| Compound | Space group | Case | observed | Functional | Remark | Result |
|---|---|---|---|---|---|---|
| C9H7P3 | P-1 | -1% biaxial strain in the (001) plane | - | DD-RSH-CAM | - | theoretical minimum vertical band gap 2.738 eV |
| ZrMn6GaPb5 | P-6m2 | - | - | LDA | not the ground state | electronic density of states near the Fermi level (within about 0.4 eV) 0.717 states/eV per atom; near-EF spin polarization -12.07 %; maximum local spin moment 2.676 Bohr magnetons |
| Ge3SbO4F3 | P1 | - | - | SevenNet-l3i5+D3(BJ) (machine-learned potential) | - | mean atomic volume 16.4 Å³ per atom |
| zinc-blende GaN | - | -2.4% uniaxial strain along [110] | unstrained GaN (P63mc): volume 11.52 Å³/atom (diffraction) | MACE-MPA-0 (machine-learned potential) | - | mean atomic volume 11.5 Å³ per atom |
| AlNbF8 | Amm2 | - | - | PBEsol | without LO-TO splitting | ω_max(Γ) 864 1/cm |
| Ir4Rh4Zn4Al3Ga | P-42m | - | - | PET-OMAD-S (machine-learned potential) | - | mean atomic volume 13.2 Å³ per atom |
| NbSn3S5Se3 | Cm | at 2 GPa | - | r2SCAN | - | electronic density of states near the Fermi level (within about 0.4 eV) 0.294 states/eV per atom |
| Ag9Cu3Sn4 | Pm | -4.5% biaxial strain in the (010) plane, other dimensions held | - | r2SCAN | - | electronic density of states near the Fermi level (within about 0.4 eV) 0.223 states/eV per atom; mean in-plane stress (negative in compression) -12.74 GPa |